Computed values

CoPdAgIn [Pmmm, no. 47] / HISS / calculated band gap: 0.0 eV
RhPdCuAl [F-43m], +3% biaxial strain in the (111) plane / WC / calculated band gap: 0.0 eV
Ga4AsPSb2 [I-4, no. 82], uniaxial strain ε = +1.5% along [100] / B3LYP / calculated band gap: 0.9 eV
β-As2Te3 / HSE06+D3(BJ) / calculated band gap: 0.3 eV [experiment: As2Te3 (monoclinic, C2/m): band gap = 1.0 eV (0 K)]
MgGeP2 [P-4m2] / HSE03 / calculated band gap: 0.9 eV [experiment: MgGeP2 (sphalerite, F-43m): band gap = 2.0 eV]
ZrNiAuAl [P-6m2] / DFT-HSE06 / calculated band gap: 0.0 eV
Ta3Nb3CN2 [P3m1, no. 156] / r²SCAN+SOC / calculated band gap: 0.0 eV
chalcopyrite CuTlTe2, under biaxial strain of -1% in the (001) plane / rev-vdW-DF2 / calculated band gap: 0.0 eV [experiment: unstrained CuTlTe2 (phase not stated): band gap = 0.9 eV]
Ba2BiTaO6 [C2/m, no. 12], under biaxial strain of +3% in the (100) plane / DD-RSH-CAM / calculated band gap: 4.2 eV [experiment: Ba2BiTaO6 (R-3): band gap = 3.2 eV (film, 40 nm, optical absorption)]
Rb2ZnF4 [I4/mmm, no. 139], same cell size and shape as Rb2CdF4 / DFT (LDA) / calculated band gap: 3.9 eV
Li2BaTiO4 [I-42m], +0.75% uniaxial strain along [001] / v2-sregTM / calculated band gap: 4.5 eV
BaYAu2 [P4/mmm, no. 123], same cell size and shape as BaCaAu2 / DFT-HSE06 / calculated band gap: 0.0 eV